With HSE06+D3(BJ), we obtain for SiSe2 (I-42d) a mean atomic volume of 24.1 Å3/atom. Measurements on SiSe2 (Ibam) find a volume of 28.28 Å³/atom (diffraction). Calculations on cubic perovskite NaTaO3 with PET-OMat-S (machine-learned potential) yield a mean atomic volume of 12.6 Å3/atom. As measured, it has a volume of 12.15 Å³/atom (diffraction). Calculations on Na2LiAg3C6 (R32) with DFT-r2SCAN yield a mean atomic volume of 19.6 Å3/atom. With DFT-HSE06, we obtain for Hf3Zr6Ti3Fe2Se4 (P31m) (at 3 GPa) a mean atomic volume of 17.8 Å3/atom. With DFT-r2SCAN, we obtain for In5N4P (R3m) (+1% strain applied along the [11-20] axis) a mean atomic volume of 17.4 Å3/atom. Calculations on C3H6MoN2O6 (P21/m) with rVV10 yield a mean atomic volume of 10.6 Å3/atom. When C3H6MoN2O6 (P21/m) is measured, the volume is 10.82 Å³/atom (173 K, diffraction). With DFT-HSE06, we obtain for Ca2Sr2SiGe (P-4m2) a mean atomic volume of 34.1 Å3/atom. With MACE-MPA-0 (machine-learned potential), we obtain for Sc2VNiO6 (P21/c) a mean atomic volume of 10.5 Å3/atom. With CHGNet 0.3.0 (machine-learned potential), we obtain for Li2CrBr4 (C2/m) a mean atomic volume of 24.3 Å3/atom. Calculations on Sr3MnBi2O9 (P-3m1) with DFT-PBEsol yield a mean atomic volume of 14.0 Å3/atom. With PET-OMat-S+D3(BJ) (machine-learned potential), we obtain for C6HF5O (Cc) a mean atomic volume of 12.0 Å3/atom. When it is measured, the volume is 12.02 Å³/atom (292 K, diffraction). Calculations on Ga5N4P (I-4m2) (+0.5% biaxial strain in the (001) plane) with SG4 yield a mean atomic volume of 12.8 Å3/atom. Calculations on CaLa2IrO6 (R-3) with DFT-PBEsol yield a mean atomic volume of 13.5 Å3/atom. Calculations on C18H4F4N4S4 (P-1) (3 GPa) with r2SCAN+D3(BJ) yield a mean atomic volume of 10.5 Å3/atom. Experimentally, C18H4F4N4S4 (P-1) at ambient pressure has a volume of 12.15 Å³/atom (93 K, diffraction). Calculations on NiAg8 (I4/mmm) with EAM (force field) yield a mean atomic volume of 16.6 Å3/atom. With DFT-PBEsol, we obtain for Sc2InO (R-3m) (4.5 GPa) a mean atomic volume of 15.8 Å3/atom.